PtGe2 in Pnnm, (100) surface, 8.7 Å film by DFT-PBE → calculated band-gap energy 0.00 eV [measured: bulk PtGe2 (Pnnm): band gap = 0 eV (metallic, no gap)]
diamond (C) by TPSS → calculated band-gap energy 4.28 eV [measured: band gap = 5.6 eV (diamond)]
tin germanide (Sn<sub>4</sub>Ge<sub>3</sub>) in No. 12, (001) slab, film thickness 6.1 Å by DFT-PBE → calculated band-gap energy 0.00 eV
SnSi in F-43m by hybrid DFT (HSE06) → calculated band-gap energy 0.99 eV
rock-salt PbS by LAK → calculated band-gap energy 1.09 eV [measured: band gap = 0.41 eV (direct)]
monoclinic ZrO2 in P21/c, (010) surface, 10.5 Å film by HSE06@PBE → calculated band-gap energy 3.52 eV [measured: bulk ZrO2 (P21/c): band gap = 5.5 eV]
ordered Sr<sub>0.75</sub>Ca<sub>0.25</sub>Se in No. 221 by GW (G0W0@PBE) → calculated band-gap energy 3.44 eV
zinc-blende FeN(110) slab, film thickness 10.5 Å by vdW-DF-cx (remark: doubtful) → calculated band-gap energy 0.00 eV
NaAg<sub>2</sub>SbS<sub>4</sub> in No. 121 by HSE06@PBE → calculated band-gap energy 1.65 eV
Tl2TiF6 in P-3m1 by hybrid DFT (HSE06) → calculated band-gap energy 4.86 eV
zinc-blende InP(110) slab in No. 216, film thickness 16.7 Å by DFT-PBEsol → calculated band-gap energy 0.97 eV [measured: bulk InP (F-43m): band gap = 1.35 eV (300 K)]
ordered Ga<sub>0.5</sub>Al<sub>0.5</sub>N(100) slab in No. 31, film thickness 6.3 Å by HSE06@PBE → calculated band-gap energy 3.47 eV
Ru3Rh4 in C2/m, (100) surface, 13.4 Å film by DFT (LDA) → calculated band-gap energy 0.00 eV
hexagonal-diamond Ge(0001) slab in No. 194, H-terminated 16.5 Å slab by HSE03 → calculated band-gap energy 0.53 eV
rock-salt AlN(001) slab, film thickness 8.1 Å by DFT (r2SCAN) → calculated band-gap energy 3.81 eV [measured: bulk AlN (P63mc): band gap = 6.28 eV]
NiAg in Pm-3m, (110) surface, 12.7 Å film by DFT-PBEsol → calculated band-gap energy 0.00 eV
zinc-blende ZnSe by DFT-PBE → calculated band-gap energy 1.31 eV [measured: band gap = 2.67 eV (zincblende)]
magnesium nickel carbide (Mg<sub>3</sub>NiC<sub>4</sub>) in No. 71, (010) slab, film thickness 4.3 Å by DFT-PBE → calculated band-gap energy 0.63 eV
rucklidgeite (PbBi2Te4) in R-3m, sheet, 2 layers by rev-vdW-DF2 → calculated band-gap energy 0.59 eV [measured: PbBi2Te4 (R-3m): band gap = 0.23 eV (an indirect gap, at 17 K, by angle-resolved photoemission, on a single crystal)]
ordered CdS<sub>0.5</sub>Se<sub>0.5</sub>(11-20) slab in No. 156, film thickness 8.6 Å by revPBE+D3(BJ) → calculated band-gap energy 1.83 eV
InGaPSb in P3m1, (11-20) surface, 4.2 Å film by DFT-PBEsol → calculated band-gap energy 1.58 eV
LuGaB4 in Cmmm by DFT-PBEsol → calculated band-gap energy 0.00 eV
ordered In<sub>0.5</sub>Ga<sub>0.5</sub>Se in No. 164, nanosheet, 1-layer by revPBE+D3(BJ) → calculated band-gap energy 1.75 eV
Bi<sub>3</sub>SbSeSTe<sub>4</sub>, nanosheet by HSEsol → calculated band-gap energy 1.26 eV
Hf<sub>2</sub>ZrCN<sub>2</sub>(10-10) slab in No. 164, film thickness 11.2 Å by DFT (r2SCAN) → calculated band-gap energy 0.00 eV
α-quartz SiO<sub>2</sub>(0001) slab, film thickness 10.9 Å by DFT-PBEsol → calculated band-gap energy 3.71 eV [measured: bulk SiO2 (quartz, P3121): band gap = 9.0 eV (approximate)]
beta-Si3N4 in P63/m by HSEsol → calculated band-gap energy 5.64 eV [measured: Si3N4 (amorphous): band gap = 5.0 eV (approximate value)]
indium gallium phosphide (InGa<sub>2</sub>P<sub>3</sub>) in No. 44, (010) slab, film thickness 5.9 Å by DFT-PBE → calculated band-gap energy 0.24 eV
Al-Cu compound AlCu, (10-10) surface slab, approximately 7 Å thick, {211} in cubic notation, with nickel replacing the outermost copper by DFT-PBEsol → calculated band-gap energy 0.00 eV
Au-Sn compound AuSn<sub>2</sub> in No. 225 by DFT-PBE → calculated band-gap energy 0.00 eV [measured: AuSn2 (Pbca): band gap = 0 eV (a metal, no gap)]
In<sub>2</sub>AlAs<sub>2</sub>Sb(100) slab in No. 44, film thickness 8.7 Å by HSE06+D3(BJ) → calculated band-gap energy 1.62 eV
B<sub>4</sub>N<sub>2</sub>AsP in No. 160 by BLYP → calculated band-gap energy 0.00 eV